Q: What does MACE-MPA-0 (machine-learned potential) give for Ag₂Al₂Se₂TeS in #1?
A: The bulk modulus is 44 GPa.

Q: What does DFT-PBEsol give for Zr₂CuH₂ in #139 (same cell size and shape as Zr₂PdH₂) (remark: without LO-TO splitting)?
A: The top optical phonon is 1135 cm-1.

Q: What does DFT-PBEsol give for gamma-CsPbI₃ in #62 (uniaxial [100] strain of -1.6%)?
A: The lowest optical phonon at the zone centre (negative if imaginary) is 16.88 cm⁻¹.

When Sb2SeTe2 (rhombohedral tetradymite-type, R-3m) at ambient pressure is measured, the highest zone-centre phonon is 168 cm⁻¹ (300 K, polarised micro-Raman).
Q: What does r2SCAN+D3(BJ) give for tetradymite-type Sb₂SeTe₂ in #166 (at p = 1 GPa) (remark: without LO-TO splitting)?
A: The top optical phonon is 187 cm-1.

Task: estimate the DFT-r2SCAN result for In₃NAs₂ in #156 (under biaxial strain of +2% in the (10-10) plane).
Answer: volume 24 Å³/atom

Task: estimate the DFT-r2SCAN result for MgPSe₂Br in #12.
Answer: energy of formation -0.8 eV/atom

Q: What does rVV10 give for Mg₃Zr₂ in #166 (under biaxial strain of +1% in the (0001) plane)?
A: The volume is 24 Å³/atom.

Task: estimate the PET-OMAD-S (machine-learned potential) result for HfPtPdAg in I-4m2.
Answer: shear modulus (Hill average) 75.86 GPa, Young's modulus (Hill average) 199.9 GPa, elastic constant C11 237.6 GPa, elastic constant C12 144.4 GPa, elastic constant C13 153.3 GPa and elastic constant C33 275.9 GPa

Task: estimate the DFT-r2SCAN result for YNi₂Cu₄ in #139.
Answer: phonon-limited resistivity at 300 K 13 μΩ cm

As measured, unstrained CdSe (sphalerite, F-43m) has a band gap of 1.7 eV (300 K, direct).
Q: What does EV93 give for cubic CdSe in #216 (under biaxial strain of +2% in the (110) plane)?
A: The calculated band gap is 1.1 eV.

Q: What does DFT-PBEsol give for Y₂RhGe in #38 (remark: without LO-TO splitting)?
A: The top optical phonon is 212 cm-1.

Q: What does PBEsol+D3 give for ZnInAsSe in R3m (remark: doubtful: the gap is so narrow that the bands may be inverted)?
A: The mean electron mass is 0.03 m_e.

Task: estimate the DFT-PBEsol result for Ti₂ZrAl₅ in #139.
Answer: elastic constant C33 210.2 GPa, elastic constant C44 103.0 GPa, Poisson's ratio (Hill average) 0.205, longitudinal speed of sound in a polycrystal 7.449 km/s, transverse speed of sound in a polycrystal 4.536 km/s and elastic Debye temperature 587.4 K

Q: What does HSEsol give for MgPd₃Cu₂ in #164?
A: The volume is 14 Å³/atom.

Q: What does rev-vdW-DF2 give for ZrAuAl in #187 (remark: without LO-TO splitting)?
A: The top optical phonon is 329 cm-1.

Q: What does PET-MAD-S 1.6 (machine-learned potential) give for ordered PdGe₀.₅Si₀.₅ in #99?
A: The energy of formation is -0.4 eV/atom.

Task: estimate the r2SCAN+D3(BJ) result for Zn₂Al₂Se₅ in #164.
Answer: lowest optical phonon at the zone centre (negative if imaginary) -61.59 cm⁻¹

Q: What does DFT-HSE06 give for TlNbO₄ in #13?
A: The calculated band gap is 3.6 eV.

Q: What does PET-OMat-S (machine-learned potential) give for BaRhIrSi₂ in #119?
A: The energy of formation is -0.8 eV/atom.

Q: What does r2SCAN+rVV10 give for Ni2In in Fd-3m?
A: The density of states within about 0.2 eV of the Fermi level is 1.187 states/eV per atom, the Drude plasma energy (mean over directions) is 4.376 eV and the resistivity times mean free path, ρλ (mean over directions) is 7.702 10⁻¹⁶ Ω m².

Task: estimate the MACE-MPA-0 (machine-learned potential) result for AlTiTa in P4/nmm.
Answer: energy of formation -0.2 eV/atom

Q: What does WC give for Nb2BC in Amm2?
A: The volume is 11 Å³/atom.

Q: What does DFT-r2SCAN give for Sc₂Se₂O₆ClF in #6?
A: The lattice constant a is 4.927 Å, the lattice constant b is 6.613 Å, the lattice constant c is 6.216 Å, the density is 3.294 g/cm³, the mean distance to the nearest neighbour is 1.827 Å and the β of the conventional cell is 97.51 °.

Task: estimate the DD-PBE0 result for ordered Mg₀.₇₅Hg₀.₂₅O in #215.
Answer: calculated band gap 3.0 eV

Q: What does DFT-HSE06 give for ordered Ba₀.₂₅Ca₀.₇₅Te in #221?
A: The calculated smallest direct gap is 2.327 eV.

Task: estimate the DFT-PBEsol result for InTaF₆ in #166.
Answer: lowest optical phonon at the zone centre (negative if imaginary) -28.25 cm⁻¹, mean electronic relative permittivity 2.688, long-wavelength refractive index (mean over directions) 1.639 and birefringence (extraordinary less ordinary index) 0.028

Q: What does PET-OMat-S (machine-learned potential) give for ZrPtGe in #187?
A: The shear modulus (Hill average) is 68.67 GPa, the Young's modulus (Hill average) is 179.3 GPa, the energy relative to the F-43m structure is 75.25 meV/atom, the Poisson's ratio (Hill average) is 0.305, the longitudinal speed of sound in a polycrystal is 4.649 km/s and the transverse speed of sound in a polycrystal is 2.460 km/s.

Q: What does DFT-PBEsol give for Ag2ZnGeS4 in I-42m?
A: The hole mass (harmonic mean over directions) is 0.242 m_e, the shear modulus (Hill average) is 21.83 GPa, the Young's modulus (Hill average) is 59.33 GPa, the elastic constant C11 is 82.77 GPa and the elastic constant C12 is 59.16 GPa.

Task: estimate the DFT-r2SCAN result for Cs2TiBr4Cl2 in I4/mmm.
Answer: static permittivity 7

Q: What does BLYP give for MgBi₂HfO₆ in #146?
A: The calculated smallest direct gap is 3.484 eV.

In experiments on K2NaAlF6 (Fm-3m), a = 8.119 Å (cubic Fm3m elpasolite, X-ray diffraction) and the density is 2.99 g/cm³ (elpasolite, measured specific gravity).
Q: What does DFT-r2SCAN give for K2NaAlF6 in Fm-3m?
A: The lattice constant a is 8.068 Å, the density is 3.063 g/cm³ and the mean distance to the nearest neighbour is 2.063 Å.

Task: estimate the DD-r2SCANH result for Cs2KMoBr6 in Fm-3m (on the lattice of Cs2KMoCl6).
Answer: calculated band gap 4.8 eV